Calculated properties

Calculations on monoclinic ordered Cs0.4Na0.4Li0.2Br (C2/m) with WC (remark: doubtful) yield a hole mass (harmonic mean over directions) of 1.964 m_e.

Calculations on monoclinic BaSr2Pd2Cd2 (C2/c) with DFT-r2SCAN yield a mean distance from Ba to its 7 nearest neighbours of 3.368 Å and a mean distance from Sr to its 7 nearest neighbours of 3.404 Å.

Calculations on a neutral Au-on-Zn antisite (Au(Zn)) (site 1 of 3) in tetragonal Ba2Au3Zn4Ge (P-4m2) (cell size N_atoms = 30) with HISS yield a density of states within about 0.4 eV of the Fermi level of 0.344 states/eV per atom.

With vdW-DF2, we obtain for a freestanding sheet of orthorhombic ZrSe5 (Cmcm) (1-layer) (remark: doubtful) a work function of 5.60 eV.

With HSE06+D3(BJ), we obtain for a freestanding sheet of monoclinic PtSnV2Se8 (C2/m) (1-layer) an ionization potential of 5.96 eV.

Calculations on monoclinic ordered W0.4Mo0.6S1.2Se0.8 (Cm) with HSE06+D3(BJ) yield a calculated smallest direct gap of 1.896 eV and a hole mass (harmonic mean over directions) of 0.723 m_e.

With DFT-PBEsol, we obtain for a neutral Se vacancy (next to 6 Zr) in ZrTiCSe (P-6m2) (32-atom cell) a density of states within about 0.4 eV of the Fermi level of 0.340 states/eV per atom.

With MS-B86bl, we obtain for a neutral Pd-on-Te antisite (Pd(Te)) (site 2 of 8) in trigonal HfPtPd2Te8 (P3m1) (cell size N_atoms = 36) a density of states within about 0.4 eV of the Fermi level of 0.373 states/eV per atom.

Calculations on tetragonal VMoNi12Ga2 (I4/mmm) with PET-OMat-S (machine-learned potential) yield a shear modulus (Hill average) of 91.96 GPa, a Young's modulus (Hill average) of 238.2 GPa, an elastic constant C11 of 333.2 GPa, an elastic constant C12 of 98.33 GPa, an elastic constant C13 of 152.4 GPa and an elastic constant C33 of 273.0 GPa.

With DFT-PBEsol, we obtain for Ga3Al2P3Sb2 (R3m) a calculated band gap of 0.00 eV.

Calculations on orthorhombic Au3InBiSb (Amm2) with rSCAN yield a density of states within about 0.4 eV of the Fermi level of 0.350 states/eV per atom.

With PET-OMat-S (machine-learned potential), we obtain for In incorporated on the Zn sublattice (In(Zn)) (site 1 of 2) in orthorhombic BeZn3O4 (Pmn21) (1-in-12 replacement) a substitution energy of 1.41 eV.

Calculations on the (11-20) face of rhombohedral CuGeAsSe (R3m) (film thickness 3.9 Å) with vdW-DF2 yield an electron affinity of 4.31 eV.

With PET-OMAD-S (machine-learned potential), we obtain for the (11-20) face of hexagonal GaAl5 (P-6m2) (film thickness 7.1 Å) a surface energy of 1.00 J/m².

Calculations on a neutral Ir vacancy (V(Ir)) (next to 6 Ca and 3 Sn) in trigonal CaIrSn (P31m) (27-atom supercell, referenced to the pure elements) with BEEF-vdW (remark: doubtful: it includes the strain energy of another functional's geometry) yield a defect formation energy of 0.57 eV.

With DFT-PBEsol, we obtain for a neutral P self-interstitial (P(i)) in monoclinic InGa3Al2P6 (C2) (cell size N_atoms = 36) (remark: doubtful: the moment doesn't fit the electron count, so bands are partly filled on this k-mesh) a net spin moment of the cell of 0.782 μB and a largest spin moment on one atom of 0.133 μB.

Calculations on the (11-20) face of rhombohedral ordered In0.2Ga0.8P0.8As0.2 (R3m) (film thickness 5.9 Å) with DFT-HSE06 yield a calculated band gap of 1.08 eV.

Calculations on rhombohedral VMoF6 (R-3) with DFT-r2SCAN yield a largest spin moment on one atom of 1.925 μB.

With DFT-HSE06, we obtain for Cl incorporated on the I sublattice (Cl(I)) in monoclinic ordered CsBr0.6I0.4 (C2/m) (1-in-6 replacement) a calculated widest gap near the Fermi level of 4.897 eV and a calculated gap between filled and empty levels of 4.897 eV.

With vdW-DF2, we obtain for cubic CrRh3 (Pm-3m) a density of states within about 0.4 eV of the Fermi level of 1.350 states/eV per atom, a spin polarisation near the Fermi level of 27.19 % and a largest spin moment on one atom of 2.878 μB.

With WC, we obtain for Fe incorporated on the Ga sublattice (Fe(Ga)) in SC16 gallium(III) arsenide (1-in-16 replacement) (remark: doubtful: the moment doesn't fit the electron count, so bands are partly filled on this k-mesh) a net spin moment of the cell of 4.295 μB and a largest spin moment on one atom of 3.391 μB.

With DFT-r2SCAN, we obtain for the (0001) surface of BaMo3Te3 (P63/m) (11.4 Å film) a density of states within about 0.2 eV of the Fermi level of 0.485 states/eV per atom.

With WC, we obtain for Sn substituting for Al (site 2 of 5) in RuPt2Ni2Al5 (P4mm) (20% Sn) a density of states within about 0.4 eV of the Fermi level of 0.409 states/eV per atom.

Calculations on a neutral Al-on-Zn antisite (Al(Zn)) in orthorhombic Pt5ZnAl2 (Cmmm) (cell size N_atoms = 32) with DFT-r2SCAN yield a mean outward shift of the defect site's first shell of neighbours of -0.011 Å and a largest shift of a host atom of 0.044 Å.

Calculations on melilite-type Sr2MnGe2OS6 with DFT-r2SCAN (remark: not the ground state) yield a lattice constant a of 9.545 Å and a lattice constant c of 6.216 Å. As measured, it has a = 9.521 Å (tetragonal).

With DFT-HSE06, we obtain for monoclinic Zn2PN3 (Cm) a calculated widest gap near the Fermi level of 4.198 eV and a calculated gap between filled and empty levels of 4.198 eV. In the lab, Zn2PN3 (Cmc21) shows a band gap of 4.2 eV (powder, N K-edge X-ray emission and absorption spectroscopy).

With DFT-PBEsol, we obtain for triclinic Sc4VFe3O12 (P-1) a density of states within about 0.4 eV of the Fermi level of 0.543 states/eV per atom, a spin polarisation near the Fermi level of -1.51 % and a largest spin moment on one atom of 0.789 μB.

With DFT-HSE06, we obtain for cubic CaPtGe (P213) a density of states within about 0.4 eV of the Fermi level of 0.220 states/eV per atom, a shear modulus (Hill average) of 10.80 GPa, a Young's modulus (Hill average) of 30.98 GPa, an elastic constant C11 of 81.77 GPa, an elastic constant C12 of 77.22 GPa and an elastic constant C44 of 26.09 GPa.

Calculations on In incorporated on the Pd sublattice (In(Pd)) in tetragonal SrMgPdGe2 (I-4m2) (1-in-5 replacement) with HSE12 yield a density of states within about 0.4 eV of the Fermi level of 0.206 states/eV per atom.

Calculations on Ba4B2N4O (Cmce) with DFT-HSE06 yield a calculated widest gap near the Fermi level of 4.009 eV and a calculated gap between filled and empty levels of 4.009 eV.

With rev-vdW-DF2, we obtain for monoclinic Se2Te (C2) a median energy of the optical transitions of 1.648 eV.

With HSE12, we obtain for the (10-10) face of hexagonal V2W (P63/mmc) (film thickness 4.2 Å) a work function of 4.39 eV.